{"formula": "MnInAl2", "sg": "I4/mmm", "xc": "r2SCAN", "density of states within about 0.2 eV of the Fermi level [states/eV per atom]": 0.451, "mean Fermi velocity [10⁵ m/s]": 7.383, "spin polarisation near the Fermi level [%]": -16.47, "largest spin moment on one atom [μB]": 3.557}
{"formula": "PbWF6", "sg": "R-3", "xc": "PBEsol", "density of states within about 0.2 eV of the Fermi level [states/eV per atom]": 1.794}
{"formula": "CsCl-type iron monoaluminide", "expt.": "ordered moment = 0 μB (for Fe)", "xc": "r2SCAN", "density of states within about 0.2 eV of the Fermi level [states/eV per atom]": 1.054, "mean Fermi velocity [10⁵ m/s]": 3.113, "spin polarisation near the Fermi level [%]": -82.50, "largest spin moment on one atom [μB]": 0.885}
{"formula": "LaPtBi2", "sg": "P4/nmm", "xc": "HSE06", "density of states within about 0.2 eV of the Fermi level [states/eV per atom]": 0.500}
{"formula": "Zr2AuGa", "sg": "I4/mmm", "xc": "HSE12", "density of states within about 0.2 eV of the Fermi level [states/eV per atom]": 0.611, "mean Fermi velocity [10⁵ m/s]": 4.835}
{"formula": "NbAg5", "sg": "P4/mmm", "xc": "r2SCAN", "density of states within about 0.2 eV of the Fermi level [states/eV per atom]": 0.516}
{"formula": "LaAuZn2Ga", "sg": "Imm2", "xc": "PBEsol+SOC", "density of states within about 0.2 eV of the Fermi level [states/eV per atom]": 0.591}
{"formula": "ZrAgGa2", "sg": "P4/mmm", "case": "at 1.5 GPa", "xc": "vdW-DF3-opt1", "density of states within about 0.2 eV of the Fermi level [states/eV per atom]": 0.357, "mean Fermi velocity [10⁵ m/s]": 6.268}
{"formula": "MgYSiGe2", "sg": "P3m1", "xc": "MS-B86bl", "density of states within about 0.2 eV of the Fermi level [states/eV per atom]": 0.300}
{"formula": "Sr2IrCoSi2", "sg": "P-4m2", "xc": "PBEsol", "density of states within about 0.2 eV of the Fermi level [states/eV per atom]": 0.548, "shear modulus (Hill average) [GPa]": 33.24, "Young's modulus (Hill average) [GPa]": 78.27, "elastic constant C11 [GPa]": 140.3, "elastic constant C12 [GPa]": 39.80, "elastic constant C13 [GPa]": 20.07}
{"formula": "MgAg2SnSe4", "sg": "P-42m", "case": "+3% uniaxial strain along [001], other dimensions held", "xc": "LDA", "density of states within about 0.2 eV of the Fermi level [states/eV per atom]": 0.150}
{"formula": "Ag3Al5", "sg": "P2/m", "xc": "HSE12s+SOC", "density of states within about 0.2 eV of the Fermi level [states/eV per atom]": 0.274}